First-principles data

Within GFN1-xTB (tight binding), Si6Ge5Sn (Cm) (remark: without LO-TO splitting) is found to have a highest phonon wavenumber at q = 0 (without LO–TO splitting) of 465 cm⁻¹. Within DFT (PBEsol), ScInYGaN4 (P2/m) (+0.8% uniaxial strain along [100]) is found to have a strain energy Es of 0.563 meV atom⁻¹ and a uniaxial stress (tension positive) of 2.093 GPa. Ag4 Na4 S1 Se2 Te1 (I4mm, No. 107) was studied in MACE-MPA-0 (machine-learned potential), where its cell volume per atom equals 22.8 Å^3/atom. Cu1 Se2 Tl1 (I-42d, No. 122) was studied in DFT-LDA, where its cell volume per atom equals 24.2 Å^3/atom. In experiments on Cu1 Se2 Tl1 (I-42d), the volume is 24.81 Å³/atom (diffraction).